First-principles data

We ran r2SCAN meta-GGA on Br₂CaINa (Cmcm) and found that its electronic contribution to the dielectric constant from r2SCAN is 3.22.
When F₃Li₇Mn₂O₆ (R3̄) is calculated with derived from harmonic phonons (r2SCAN+U, with PBEsol+U's Born charges), the harmonic C_V per unit volume at 298 K from r2SCAN with a Hubbard U correction is 3.78 MJ/(m³·K).
When CsCrH3 (I4/mcm) is calculated with HSE06 hybrid DFT, the computed VBM–CBM gap is 3.30 eV.
We ran HSE06 hybrid DFT on lithium hexatitanate (Li₂Ti₆O₁₃) (C2/m) and found that its computed VBM–CBM gap is 4.65 eV. Experiment gives it a band gap of 3.52 eV (powder).
When rubidium tantalate (RbTaO₃) (Amm2) is calculated with r2SCAN meta-GGA (remark: without LO-TO splitting), the maximum zone-center phonon frequency (no LO-TO splitting) is 538 cm-1.
When GeHISi (P3m1) (start: HSE06) is calculated with G0W0@HSE06, the min. E_g^dir (G0W0, HSE06 start) is 2.33 eV and the smallest vertical gap relative to the band gap E_g, both from HSE06-based G₀W₀ is 0.00 eV.
When Br₃Ca₂InS₂ (C2/m) is calculated with r2SCAN, averaged at 300 K, the direction-averaged hole mass is 1.68 mₑ.
We ran r2SCAN, of the electrons alone, at long wavelengths on Sr2AlHO3 (I4mm) and found that its index of refraction (n) is 1.880 and its optical anisotropy Δn is 0.022.